The (101) surface of Sr2Cu (space group I4/mcm) (10.3 Å film) was studied in rev-vdW-DF2 (remark: doubtful: it includes the strain energy of another functional's geometry), where its surface energy equals 0.5 J/m².
In4K4AsP3 (space group P1, triclinic) was studied in BEEF-vdW (remark: doubtful: it includes the strain energy of another functional's geometry), where its formation energy equals -0.4 eV per atom.
Nb3W3PtAl (space group R3) was studied in r2SCAN, where its volume equals 16 Å³ per atom.
Fe substituting for Ni in Sc4IrNi2Cu (space group R-3m) (25% Fe) was studied in r2SCAN+rVV10, where its density of states within about 0.4 eV of the Fermi level equals 0.564 states/eV per atom.
A neutral Cu vacancy (site 4 of 6) in Cu11Ga3 (space group Pm) (28-atom cell) was studied in r2SCAN, where its density of states within about 0.4 eV of the Fermi level equals 0.296 states/eV per atom.
MoN (space group P63/mmc, hexagonal) was studied in r2SCAN+SOC, where its density of states within about 0.4 eV of the Fermi level equals 0.400 states/eV per atom.
Within r2SCAN+rVV10, a Pt substitutional on Au (Pt_{Au}) in BiAuRb2 (space group Cmcm, orthorhombic) (1 in every 8 substituted) is found to have a substitution energy of 0.8 eV.
Within r2SCAN-L, SnSr2O4 (space group P42/ncm, tetragonal) is found to have a computed widest gap near the Fermi level of 3.235 eV and a computed gap between filled and empty levels of 3.235 eV. As measured, SnSr2O4 (Cmce) has an optical gap of 4.6 eV (roughly, at an unstated temperature, by optical absorption).
Sn2Pb8S8TeSe (space group Amm2, orthorhombic) was studied in PBEsol, where its formation energy equals -0.5 eV per atom.
The (10-10) surface of ScGaO3 (space group P63/mmc) (5.7 Å film) was studied in SevenNet-0 (machine-learned potential), where its surface energy equals 0.7 J/m².
GaAlBAs3 (space group Imm2) was studied in PBEsol, where its bulk modulus equals 86 GPa.
A neutral O monovacancy (V_{O}) (next to 1 Si and 3 Zn) in Zn3MgSi2O8 (space group Imm2, orthorhombic) (28-atom supercell, referenced to the pure elements) was studied in r2SCAN, where its formation energy equals 4.9 eV.
The (101) face of CuMo (space group P4/mmm, tetragonal) (8.7 Å thick) was studied in LDA, where its density of states within about 0.2 eV of the Fermi level equals 0.814 states/eV per atom.
Within r2SCAN, a neutral Pd monovacancy (V_{Pd}) (site 2 of 5) in AuPd14Nb (space group P4/mmm, tetragonal) (32 atoms/cell) is found to have a density of states within about 0.4 eV of the Fermi level of 1.044 states/eV per atom.
A Ga substitutional on Al (Ga_{Al}) (site 3 of 3) in Al5InSc6 (space group C2/m, monoclinic) (1 in every 10 substituted) was studied in r2SCAN, where its lattice constant a equals 8.334 Å, its lattice constant b equals 14.43 Å, its lattice constant c equals 4.812 Å, its mean distance from the doped site to its 8 nearest neighbours equals 2.895 Å and its change in volume per atom equals -0.172 %.
Within LDA, a sheet of Co2Te2ClBr (space group Pmm2) (2 layers) is found to have a magnetic moment of 0.0 μB per atom.